tetragonal Ti₂MnFeIr₂Al₂ in P4̄m2, #115
functional: HSE12
remark: doubtful: the cell isn't fully relaxed
volume per atom: 13.9 Å3/atom

rhombohedral NaLuAg₂Cl₆ in R3, #146, under 6 GPa
functional: MACE-MPA-0 (machine-learned potential)
volume per atom: 22.2 Å3/atom

monoclinic Co₃Ni₃Cu in Cm, #8
functional: DFT-r2SCAN
volume per atom: 10.7 Å3/atom

trigonal VTaCS₂ in P3m1, #156
functional: r2SCAN+rVV10
volume per atom: 14.8 Å3/atom

orthorhombic Y₃Pt in Cmcm, #63, under 6 GPa
functional: SG4
volume per atom: 24.1 Å3/atom

nevskite (bismuth monoselenide), -1.5% uniaxial strain parallel to [11̄00]
functional: vdW-DF3-opt1
volume per atom: 29.2 Å3/atom
experimental value: unstrained BiSe (Fm-3m): volume 26.87 Å³/atom (diffraction)

orthorhombic Au₂CdSiSe₂Te₂ in Fmm2, #42
functional: r2SCAN50
volume per atom: 27.2 Å3/atom

cubic NbMoRuNi in F4̄3m, #216
functional: vdW-DF3-opt1
volume per atom: 14.3 Å3/atom

triclinic BaCaHgP₂ in P1, #1, P1-type order, 50% pairs of dissimilar atoms
functional: PET-MAD-S 1.6+D3(BJ) (machine-learned potential)
volume per atom: 26.7 Å3/atom

monoclinic Pb₂SnZnS₄ in Pm, #6
functional: DFT-HSE06
volume per atom: 28.8 Å3/atom

tetragonal CaZrN₂ in I4̄2d, #122
functional: OFR2
volume per atom: 16.3 Å3/atom

rhombohedral MgHg₃S₄ in R3m, #160
functional: DFT-HSE06
volume per atom: 25.2 Å3/atom

tetragonal Ba₂TiSnO₆ in P4/mmm, #123, P4/mmm-type order, 33% pairs of dissimilar atoms
functional: SCAN+rVV10
volume per atom: 13.3 Å3/atom

β-cristobalite silicon(IV) oxide in I4̄2d, #122, (100) biaxial strain, ε = -2.4%
functional: DFT-PBEsol
volume per atom: 14.3 Å3/atom
experimental value: unstrained SiO2 (P3221): volume 12.58 Å³/atom (298 K, diffraction)

Ca4Ni4Si3Ge in R3
functional: DFT-HSE06
volume per atom: 19.2 Å3/atom

tetragonal SrRhAg₂F₈ in I4̄m2, #119
functional: DFT-r2SCAN
volume per atom: 13.6 Å3/atom

AuAg6 in R-3m, at 10 GPa
functional: DFT-PBEsol
volume per atom: 15.7 Å3/atom

monoclinic V₂Co₃Pd in C2, #5
functional: PET-OMat-S (machine-learned potential)
volume per atom: 12.2 Å3/atom

tetragonal ScHfIn in P4/nmm, #129
functional: PET-MAD-S 1.6 (machine-learned potential)
volume per atom: 23.6 Å3/atom

orthorhombic Fe₄Co₂PtNi₃ in Amm2, #38, under 6 GPa
functional: DFT-PBEsol
volume per atom: 10.9 Å3/atom

monoclinic Sr₂MgO₂I₂ in C2/m, #12, (001) biaxial strain, ε = -1%
functional: DFT-r2SCAN
volume per atom: 24.8 Å3/atom

post-perovskite aluminium oxide, under 4.5 GPa
functional: PET-MAD-S 1.6 (machine-learned potential)
volume per atom: 8.0 Å3/atom
experimental value: Al2O3 (R-3c) at ambient pressure: volume 8.50 Å³/atom (diffraction)

rhombohedral CdPb₃S₃Se in R3m, #160
functional: DFT-r2SCAN
volume per atom: 25.6 Å3/atom

tetragonal Ti₅Fe₄Rh in P4/mmm, #123
functional: SevenNet-0 (machine-learned potential)
volume per atom: 13.4 Å3/atom

Rb2CaMgSb2 in P-4m2
functional: PET-MAD-S 1.6 (machine-learned potential)
volume per atom: 37.2 Å3/atom

trigonal Hf₆PbAs₂ in P3, #143
functional: MACE-MPA-0 (machine-learned potential)
volume per atom: 20.3 Å3/atom

rhombohedral nickel titanium oxide in R32, #155, R32-type order, 88% pairs of dissimilar atoms
functional: DFT-r2SCAN
remark: not the ground state
volume per atom: 10.0 Å3/atom
experimental value: NiTiO3 (R-3): volume 10.11 Å³/atom (diffraction)

Mg2STe in P1
functional: SevenNet-l3i5 (machine-learned potential)
volume per atom: 28.2 Å3/atom

Sc4H11F in Cm
functional: DFT-r2SCAN
volume per atom: 7.7 Å3/atom

Pb3Sn2CdTe6 in C2/m
functional: DFT-PBEsol
volume per atom: 31.5 Å3/atom

Ta11Mn in Cmmm
functional: DFT-PBEsol
volume per atom: 17.0 Å3/atom

rhombohedral Pt₃AgSi₆ in R3̄m, #166
functional: DFT-r2SCAN
volume per atom: 16.6 Å3/atom